Computed values

formula	symmetry	system	theory	result	experimental value
K₃PS₄ (potassium tetrathiophosphate)	#62	-	r2SCAN+rVV10	shear modulus of elasticity 11.8 GPa; modulus of elasticity 30.2 GPa	-
TaNi2	I4/mmm	-	r2SCAN+rVV10	cell volume per atom 13 Å3/atom	volume = 13.23 Å³/atom (diffraction)
BiCl3	P-31c	-	r2SCAN+D4	ΔHf -1.2 eV per atom	BiCl3 (phase not stated): formation enthalpy = -379.1 kJ/mol (298 K)
Cu₂SiTe₃	#44	-	r2SCAN+rVV10	calculated band gap 0.0 eV	-
ZnPt₂Sc	#225	-	r²SCAN	α_sol (flat surface) 30 %; plasmonic quality factor −ε1/ε2 at 633 nm 1.40; reflectance R at λ = 633 nm 72 %; visible light transmittance of a film 10 nm thick 52 %; polarization-dependent reflectance difference (633 nm) 0 points; principal plasma energy ratio ħω_p,mid/ħω_p,max 1	-
NbTaNF₇	#4	-	r2SCAN+D4	cell volume per atom 18 Å3/atom	-
Be₂Rh	#227	-	PBEsol	net spin moment 0.0 μ_B/atom	-
PbAs2O6	P-31m	-	r²SCAN	electronic contribution to the dielectric constant from r2SCAN 4.12	-
Cd₃O₂S	#36	-	HSE06	calculated Eg^dir 1.47 eV; mass density 5.90 g/cm3	-
Y2O3	Pbcn	temperature: 300	r²SCAN	κL along the highest-κ direction at room temperature (r2SCAN, BTE) 9.19 W/m·K; mean κ_lat at room temperature with no phonon–isotope scattering (r2SCAN phonon BTE) 8.56 W/m·K; mean fractional phonon linewidth ⟨Γ/ω⟩ at room temperature from r²SCAN 2.1 %; Γ_4ph/Γ_total of heat-carrying phonons at room temperature (r2SCAN, BTE) 3 %; phonon mean free path at which the normalized cumulative κL reaches 0.5 (BTE with r2SCAN, T = 300 K) 61.4 nm	-
TaCaRbO₄	#148	-	r2SCAN, of the electrons alone, at long wavelengths	n 1.616; birefringence Δn 0.003	-
SiSbH	#36	-	derived from a calculation of effective masses (r2SCAN on HSE06+D3's structure, without spin-orbit coupling)	r2SCAN hole effective mass averaged in the layer plane 0.38 m0	-